[HSE06] orthorhombic Pb3CaSe4 in Cmmm, #65: calculated E_g^dir = 1.00 eV, calculated band gap with SOC = 0.24 eV
[HSE06+D3] Cu2ZnGeSe2S2 in Pmn21: calculated E_g^dir = 1.67 eV, ρ = 5.16 g/cm³, energy relative to competing phases = -1 meV/atom [lab value: Cu2ZnGeSe2S2 (alloy, I-4): band gap 1.69 eV (film, external quantum efficiency edge)]
[r2SCAN+U] InRhF6 in R-3: calculated E_g^dir = 2.20 eV
[r2SCANh] orthorhombic Al5As3Se3 in Pmm2, #25: calculated E_g^dir = 2.18 eV, calculated band gap with SOC = 2.17 eV, ρ = 3.75 g/cm³, energy relative to competing phases = 7 meV/atom
[HSE06] orthorhombic SnK2O3 in Pnma, #62: calculated E_g^dir = 3.99 eV
[HSE06] tetragonal SnHg2SiP4 in I-4, #82: calculated E_g^dir = 1.20 eV, calculated band gap with SOC = 1.19 eV, ρ = 6.03 g/cm³, energy relative to competing phases = 7 meV/atom
[GGA-PBEsol] monoclinic TaCoCa2O6 in P2_1/m, #11: calculated E_g^dir = 0.38 eV
[HSE06] rippite (NbKSi2O7): calculated E_g^dir = 5.43 eV, ρ = 3.18 g/cm³, energy relative to competing phases = -18 meV/atom
[HSE06] orthorhombic Sn2Sr5As6 in Pbam, #55: calculated E_g^dir = 0.73 eV
[HSE06] trigonal GaInN2 in P3m1, #156: calculated E_g^dir = 1.45 eV, ρ = 6.59 g/cm³, energy relative to competing phases = 119 meV/atom [lab value: In0.5Ga0.5N (alloy, wurtzite, P63mc): band gap 1.75 eV (film, 295 K, optical absorption)]
[HSE06] orthorhombic Mg2GeSe4 in Pnma, #62: calculated E_g^dir = 2.55 eV [lab value: band gap 2.02 eV (orthorhombic, single crystal)]
[HSE06] cubic NaCs2AsBr6 in Fm-3m, #225: calculated E_g^dir = 3.44 eV
[HSEsol] orthorhombic Ga2Ba3As4 in Pnma, #62: calculated E_g^dir = 1.19 eV, calculated band gap with SOC = 1.01 eV, ρ = 5.52 g/cm³, energy relative to competing phases = 9 meV/atom
[HSE06] rhombohedral CdMgBr4 in R-3m, #166: calculated E_g^dir = 4.51 eV
[HSE06] trigonal Zn2CaF6 in P-31m, #162: calculated E_g^dir = 7.54 eV
[HSE06] trigonal Sr2BaO3 in P-3m1, #164: calculated E_g^dir = 4.15 eV, calculated band gap with SOC = 4.10 eV
[HSE06] In3GaP4 in P-43m: calculated E_g^dir = 1.64 eV [lab value: In0.75Ga0.25P (P63mc): band gap 1.6 eV (nanostructure, 10 K, photoluminescence assigned to band-to-band emission)]
[HSE06] rhombohedral SnIn4Se8 in R3m, #160: calculated E_g^dir = 0.58 eV, calculated band gap with SOC = 0.40 eV
[HSE06] Cs2SiAs2 in Ibam: calculated E_g^dir = 2.11 eV
[HSE06] orthorhombic SrGe2O5 in Pbam, #55: calculated E_g^dir = 4.24 eV
[HSE06] tetragonal Bi2LaO4Cl in P4/mmm, #123: calculated E_g^dir = 2.84 eV, ρ = 7.63 g/cm³, energy relative to competing phases = -32 meV/atom [lab value: Bi2LaO4Cl (P21/c): band gap 2.79 eV (powder, optical absorption edge)]
[HSE06+D3] Be2TeSe in I-42d: calculated E_g^dir = 2.82 eV, calculated band gap with SOC = 2.60 eV, ρ = 4.99 g/cm³, energy relative to competing phases = 25 meV/atom
[HSE06] Ag2GaBSe4 in I-4: calculated E_g^dir = 1.99 eV
[HSE06] monoclinic LaPN2 in C2/c, #15: calculated E_g^dir = 2.58 eV, calculated band gap with SOC = 1.86 eV, ρ = 4.71 g/cm³, energy relative to competing phases = 226 meV/atom
[r2SCANh] orthorhombic GeSeS in I2_12_12_1, #24: calculated E_g^dir = 3.00 eV, calculated band gap with SOC = 2.88 eV, ρ = 3.90 g/cm³, energy relative to competing phases = 14 meV/atom [lab value: GeSeS (β): density 3.6 g/cm³ (after shock compression)]
[HSE06] monoclinic RhAlNa2O4 in C2/m, #12: calculated E_g^dir = 3.68 eV
[HSE06] monoclinic Zn2Rb2O3 in P2_1/c, #14: calculated E_g^dir = 3.07 eV
[HSE06] YVO4 in I41/amd: calculated E_g^dir = 4.49 eV, calculated band gap with SOC = 4.49 eV [lab value: band gap 3.5 eV, band gap 3.8 eV]
[HSE06] Na4SnO3 in Cc: calculated E_g^dir = 2.77 eV, calculated band gap with SOC = 2.62 eV
[HSE06] orthorhombic SiSe in Pmna, #53: calculated E_g^dir = 1.10 eV
[HSE06] AgCuInGaTe4 in I-4: calculated E_g^dir = 1.05 eV
[r2SCANh] trigonal SnTi2O6 in P-31m, #162: calculated E_g^dir = 3.77 eV, calculated band gap with SOC = 3.29 eV, ρ = 5.38 g/cm³, energy relative to competing phases = 48 meV/atom